DFT results

formula & symmetry & case & functional & remark & result & experimental value \\
\hline
PbMgGeO4 & Pmc21 & - & HSE06 hybrid DFT & - & lowest ω_opt(Γ) (< 0 if imaginary) 66.73 cm⁻¹ & - \\
InPd2Au3 & P-6m2 & - & DFT (PBEsol) & without LO-TO splitting & highest-frequency Γ mode without LO–TO splitting 215 cm⁻¹ & - \\
YBrCl2 & P1 & - & r2SCAN+D3(BJ)-ATM & - & volume 32.2 Å^3/atom & - \\
B4PAsSb2 & Amm2 & - & DFT (PBEsol) & - & bulk elastic modulus 126 GPa & - \\
ZnMoNbTi & P4mm & - & HSE06 hybrid DFT & - & ΘD (elastic) 290.5 K & - \\
BaSrAsCl & R3m & - & PET-OMat-S (machine-learned potential) & - & bulk elastic modulus 26 GPa & - \\
CdS & R3m & - & DFT (PBEsol) & - & volume 24.7 Å^3/atom & CdS (F-43m): volume 24.81 Å³/atom (diffraction) \\
CaMgBa2Se4 & P2/m & - & AM05 & doubtful: it includes the strain energy of another functional's geometry & formation energy per atom -1.73 eV/atom & - \\
KCu4P3 & R-3m & - & HSE12s & - & DOS within ~0.2 eV of EF 0.383 states/eV per atom & - \\
In5RuLa & P4/mmm & - & DFT (PBEsol) & - & room-temperature resistivity 16.9 μΩ·cm & - \\
RbHS & Cmcm & - & r2SCAN meta-GGA & - & lowest ω_opt(Γ) (< 0 if imaginary) 48.44 cm⁻¹; direction-averaged optical dielectric constant 2.699; mean long-wavelength refractive index 1.643 & - \\
ordered CdS0.75Se0.25 & R3m & - & r2SCAN meta-GGA & - & volume 26.2 Å^3/atom & - \\
Au3Rb2KCs3Cl3 & Cm & - & r2SCAN+D4 & - & ε(0) 5.6 & - \\
TlAsF6 & R-3 & under biaxial strain of -1.5% in the (11-20) plane & BEEF-vdW & - & volume 17.0 Å^3/atom & - \\
GaV4GeC2 & P-6m2 & - & DFT (PBEsol) & - & calculated energy band gap 0.00 eV & - \\
K2TeO4 & I-42m & - & r2SCAN meta-GGA & - & lowest ω_opt(Γ) (< 0 if imaginary) 65.63 cm⁻¹; direction-averaged optical dielectric constant 2.026; mean long-wavelength refractive index 1.423; optical anisotropy Δn (ne − no) -0.004 & - \\
Ge3Sn & P3m1 & - & PET-MAD-S 1.6 (machine-learned potential) & - & volume 26.1 Å^3/atom & - \\
Ca4N2BrI & R-3m & - & PET-MAD-S 1.6 (machine-learned potential) & without LO-TO splitting & highest-frequency Γ mode without LO–TO splitting 493 cm⁻¹ & - \\
Cd3ZnTe4 & P3m1 & - & Stillinger-Weber (force field) & - & volume 32.4 Å^3/atom & - \\
ordered Sc0.5In0.25Ga0.25N & P2/m & - & r2SCAN meta-GGA & - & volume 11.3 Å^3/atom & - \\
RuSi2Al6 & P-62m & - & HSEsol & - & volume 15.6 Å^3/atom & - \\
CF5NS2 & P-1 & - & PBE0 & - & calculated energy band gap 5.23 eV & - \\
PbGe3Sn2S2Se4 & Amm2 & - & HLE17 & - & reciprocal of the direction-averaged inverse hole effective mass 0.212 mₑ & - \\
ZrGeO4 & I41/a & +0.8% biaxial strain in the (100) plane & PET-OMAD-S (machine-learned potential) & without LO-TO splitting & highest-frequency Γ mode without LO–TO splitting 753 cm⁻¹ & unstrained ZrGeO4 (I41/a): highest zone-centre phonon 802 cm⁻¹ (powder, Raman spectroscopy) \\